1. B2 NiAl in Pm3̄m: r2SCAN (remark: without LO-TO splitting) highest-frequency Γ mode without LO–TO splitting 311 1/cm
2. ordered ZrTa₀.₅Nb₀.₅N₂ in Pmm2: r2SCAN calculated band gap 0.0 eV
3. LaLuAl₂O₆ in P3̄m1: PBEsol ΔH_f -3.2 eV/atom
4. ordered Si₀.₅Sn₀.₅ in Pmma, -1.6% (001) biaxial strain: PET-MAD-S 1.6 (machine-learned potential) volume 27 Å³/atom
5. CdSbS₂Br in C2/m, uniaxial strain ∥ [100]: +1.5%: HSE06@PBE calculated band gap 2.3 eV
6. Cd4SSeTe2 in P3m1, -0.75% biaxial strain in the (0001) plane: PBE E_strain 0.907 meV/atom, mean in-plane stress (negative in compression) -0.542 GPa
7. GaGe in F4̄3m: PBE DOS within ~0.2 eV of E_F 0.578 states/eV per atom, Fermi-surface average of v_F 7.636 10⁵ m/s
8. YSc₂As₃ in P4/mmm: BLYP volume 23 Å³/atom
9. montroydite (HgO) in Pnma: PBE+D3(BJ) (remark: doubtful) b 5.560 Å, cell length c 3.606 Å, avg. NN distance r_NN 2.064 Å; vs observed: a = 6.613, b = 5.521, c = 3.522 Å (diffraction, on the paper's own axes)
10. Cu2ScAlO4 in C2/m, on the lattice of Cu2InAlO4: r2SCAN calculated direct gap E_g,dir 2.134 eV
11. rutile HfO₂, -1.5% (001) biaxial strain: HSE06@PBE calculated band gap 5.8 eV; vs observed: unstrained HfO2 (amorphous): band gap = 5.7 eV (electron energy loss spectroscopy)
12. SnCuO₂ in P4mm: PBE+D3(BJ) second-order elastic constant C13 26.70 GPa, second-order elastic constant C33 14.04 GPa, second-order elastic constant C44 4.27 GPa, Poisson's ratio (Voigt–Reuss–Hill average) 0.313
13. BaPt5 in P6/mmm, -0.5% biaxial strain in the (0001) plane: r2SCAN DOS within ~0.2 eV of E_F 0.567 states/eV per atom, E_strain 0.802 meV/atom, mean in-plane stress (negative in compression) -1.141 GPa
14. ordered CdTe₀.₅Se₀.₅ in P4/mmm: r2SCAN+rVV10 volume 25 Å³/atom
15. PbHfO3 in Pbam, +1% uniaxial strain along [010]: PBE maximum distance from Hf to its first-shell neighbors 2.184 Å, average Poisson strain -0.298 %
16. CePd2Ga2 in P4/nmm, +0.75% biaxial strain in the (110) plane: PBEsol (remark: doubtful: the average over energy may be far from the value at the Fermi level itself, and can even change the other way) DOS within ~0.2 eV of E_F 1.605 states/eV per atom
17. willemite-II Si₃N₄, under an applied pressure of 6 GPa: PBEsol unit-cell edge length a 6.410 Å, density 3.538 g/cm^3, avg. NN distance r_NN 1.736 Å, min. N–1NN distance 1.736 Å, maximum distance from N to its first-shell neighbors 1.736 Å, dilatation ΔV/V -2.186 %; vs observed: Si3N4 (P63/m) at ambient pressure: density = 3.2 g/cm³ (ceramic, hot-pressed, >95% Si3N4)
18. TiTaRu₂ in P4/mmm, under an applied pressure of 4 GPa: r2SCAN (remark: without LO-TO splitting) highest-frequency Γ mode without LO–TO splitting 280 1/cm
19. LuTaO₄ in P2/c: HSE06@PBE calculated band gap 6.3 eV
20. GeTiCSn in Pmm2: PBE volume 20 Å³/atom
21. VMoSe2Te2, sheet: PBE avg. NN distance r_NN 2.578 Å, geometric thickness (center to center of the outermost atoms) 3.753 Å, unit-cell edge length a 3.405 Å, b 5.983 Å, mean distance between the vanadium site and the 6 closest atoms 2.609 Å
22. ordered Ta₁.₅Nb₁.₅CN₂ in Cm, under an applied pressure of 7.5 GPa: PBEsol maximum distance from Nb to its first-shell neighbors 2.215 Å, dilatation ΔV/V -2.072 %
23. CdPtH₆ in R3̄, under an applied pressure of 1.5 GPa: PBEsol unit-cell edge length a 4.474 Å, cell length c 11.87 Å, density 7.593 g/cm^3, avg. NN distance r_NN 1.692 Å, min. Cd–1NN distance 2.045 Å, maximum distance from Cd to its first-shell neighbors 2.045 Å
24. CrMnB₈ in C2/m: PBE DOS within ~0.2 eV of E_F 0.168 states/eV per atom, spin polarization P close to the Fermi level 29.36 %, maximum local spin moment 0.571 μ_B